Calculated properties

- PbF2 [Fm-3m], -1.5% biaxial strain in the (111) plane: PBEsol volume 16.8 Å³ per atom [expt.: unstrained PbF2 (Fm-3m): volume 18.02 Å³/atom (diffraction)]